Simulation summary

Calculations on ZrSi2CGe2 (Imm2) with r2SCAN yield a cell volume per atom of 19.3 A^3/atom.
With PET-OMat-S (machine-learned potential), we obtain for wurtzite BP (-0.5% biaxial strain in the (0001) plane) a cell volume per atom of 11.7 A^3/atom. When unstrained BP (F-43m) is measured, the volume is 11.68 Å³/atom (diffraction).
Calculations on YSr3Si8 (R32, rhombohedral) with PBE yield a cell volume per atom of 22.8 A^3/atom.
Calculations on AlW4C3 (P6_3/mmc, hexagonal) with PBE yield a cell volume per atom of 12.1 A^3/atom.
With PBE, we obtain for ordered Ge0.625Si0.375 (P3m1, trigonal) a cell volume per atom of 22.5 A^3/atom.
With r2SCAN, we obtain for rock-salt GeSe (Fm-3m) a cell volume per atom of 22.0 A^3/atom. When GeSe (Pnma) is measured, the volume is 22.91 Å³/atom (diffraction).
With PBE, we obtain for TaNb2CN2 (Immm) (+1.5% biaxial strain in the (001) plane) a cell volume per atom of 11.1 A^3/atom.
With PET-OMat-S (machine-learned potential), we obtain for ReMoO6 (P4/mbm) a cell volume per atom of 13.7 A^3/atom.
With PBE, we obtain for SnNbPb2O6 (P4/mmm, tetragonal) a cell volume per atom of 14.3 A^3/atom.
Calculations on MgZn3O4 (Amm2) with CHGNet 0.3.0 (machine-learned potential) yield a cell volume per atom of 12.9 A^3/atom.
With revPBE, we obtain for gamma-Si3N4 (Fd-3m, cubic) a cell volume per atom of 8.6 A^3/atom. In the lab, Si3N4 (P63/m) shows a volume of 10.40 Å³/atom (295 K, diffraction).
Calculations on ordered Hf0.5Zr0.5TaO4 (Pm, monoclinic) with PBEsol yield a cell volume per atom of 10.9 A^3/atom.